Benchmark for C6H12Cl4N2O2Sn (P-1)

Volume
- calculated, r2SCAN+rVV10: 11.95 Å³/atom
- expt.: 12.34 Å³/atom (120 K, diffraction)